Calculated properties

crystal; symmetry; case; measured; theory; result
L21 GdCu2In; -; -; a = 6.643 Å (diffraction); GGA-PBEsol; "lattice constant a 6.572 Å; density 9.342 g/cm³; mean distance to the nearest neighbour 2.846 Å; shortest distance between two atoms 2.846 Å"
monoclinic Li4Ca2MgSi2N6; C2/m, #12; point defect Pt_Li, sublattice concentration 1/12; -; HLE16; "computed widest gap near the Fermi level 2.644 eV; computed gap between filled and empty levels 0.781 eV"